Calculated properties

| formula | symmetry | system | experiment | method | result |
|---|---|---|---|---|---|
| Ba2P2S6 | P21/c | - | - | r2SCAN+U ΔSCF, scaled to measurement | estimated lowest 4f→5d absorption energy of Ce³⁺ 3.43 eV |
| Pd2Pt3Al2 intermetallic | Ibam | (101) surface plane | - | DFT-r2SCAN | specific surface energy 1.72 J m⁻² |
| CsScIr5Ge2 | P4/mmm | - | - | DFT-r2SCAN | net spin moment 0.00 Bohr magnetons per atom |
| monoclinic NiWO4 | - | - | NiWO4 (P2/c): smallest direct gap 3.0 eV (nanostructure, UV-Vis-NIR absorbance) | DFT-HSE06 | calculated E_g (direct) 4.05 eV |
| zirconium titanium oxide (ZrTiO4) | I-4m2 | - | ZrTiO4 (alloy, Pbcn): formation enthalpy -2024 kJ/mol, or -3.497 eV/atom (298 K, oxide-melt solution calorimetry) | r2SCAN+rVV10 | E_form -3.52 eV atom⁻¹ |
| NdAg2In | Fm-3m | - | volume 21.84 Å³/atom (diffraction) | DFT-r2SCAN | atomic volume 22.2 Å3/atom |
| yttrium hafnium nitride (YHf2N3) | P-3m1 | - | - | DFT-r2SCAN | modulus of rigidity (G) 169 GPa; E 412 GPa |
| tungsten gold silicide (W9Au6Si16) | I4/mmm | (001) surface plane, alternative slab cut | - | DFT-r2SCAN | specific surface energy 1.23 J m⁻² |
| Gd2O3 | P21/m | - | Gd2O3 (Ia-3): volume 15.80 Å³/atom (293 K, diffraction) | BEEF-vdW | atomic volume 15.1 Å3/atom |
| yttrium platinum oxide (YPt6O8) | Pm-3 | - | - | DFT-r2SCAN | modulus of rigidity (G) 59 GPa; E 161 GPa |
| niobium nitride (Nb2N) | P-3m1 | - | - | DFT-r2SCAN | net spin moment 0.00 Bohr magnetons per atom |
| osmium boride (Os3B4) | P63/mmc | - | - | DFT-r2SCAN | E_form -0.28 eV atom⁻¹ |
| Ta4NbWRe4 intermetallic | I4/mmm | - | - | DFT-r2SCAN | modulus of rigidity (G) 133 GPa; E 345 GPa |
| barium iridium arsenide (BaIrAs2) | Cmcm | (001) surface plane | - | DFT-PBEsol | workfunction 3.45 eV |
| lithium zirconium palladium nitride (LiZr3Pd2N) | Fd-3m | - | - | DFT-r2SCAN | E_form -0.94 eV atom⁻¹ |
| Ra2PO2N2H | Pnma | - | - | r2SCAN+D4 | density 7.33 g/cm³; energy relative to competing phases -38 meV per atom |